Q: What does DFT-HSE06 give for marcasite FeS2 (Pnnm) (+1.5% biaxial strain in the (001) plane)?
A: The calculated band gap is 2.00 eV.

Task: estimate the GW (G0W0 from PBE) result for monoclinic Sn₂Ge₂SSe₃ (Pm, #6) (+5.4% [010]/[001] shear strain).
Answer: calculated band gap 0.85 eV

Experimentally, WSSe (R3m) has an optical gap of 1.84 eV (film, 1 layer, photoluminescence band centre).
Task: estimate the SCAN result for rhombohedral WSSe (R3m, #160).
Answer: calculated band gap 0.97 eV

Q: What does DFT (LDA) give for trigonal AlBN₂ (P3m1, #156) (ε_biax = +2% in the (0001) plane)?
A: The calculated band gap is 4.36 eV.

Experiment gives CuI (F-43m) a band gap of 3.12 eV.
Q: What does PBE0 give for tetragonal CuI (copper(I) iodide) (P4/nmm, #129)?
A: The calculated band gap is 3.47 eV.

Task: estimate the DFT-r2SCAN result for monoclinic IrRu₃Si₄ (Pm, #6) (using the IrNi₃Si₄ cell parameters).
Answer: calculated band gap 0.00 eV

Q: What does DFT-PBE give for norsethite BaMgC₂O₆ (R-3m, #166) (ε_biax = +1.5% in the (10-10) plane)?
A: The calculated band gap is 4.05 eV.

Q: What does HSE06@PBE give for trigonal W₄S₇Se (P3m1, #156)?
A: The calculated band gap is 1.32 eV.

Task: estimate the DFT-PBEsol result for WNb2VO8 (Pmmm).
Answer: calculated band gap 0.00 eV

Task: estimate the RPBE result for trigonal AuAg₃In₄ (P3m1, #156) (under uniaxial strain of +2.4% in the [0001] direction).
Answer: calculated band gap 0.00 eV

Q: What does DFT-r2SCAN give for LiGaTaP3 (Ama2)?
A: The calculated band gap is 0.00 eV.

When unstrained CdSnO3 (perovskite) is measured, the band gap is 3.0 eV.
Q: What does DFT-PBE give for monoclinic CdSnO₃ (cadmium metastannate) (C2/m, #12) (ε_biax = -1% in the (001) plane)?
A: The calculated band gap is 0.57 eV.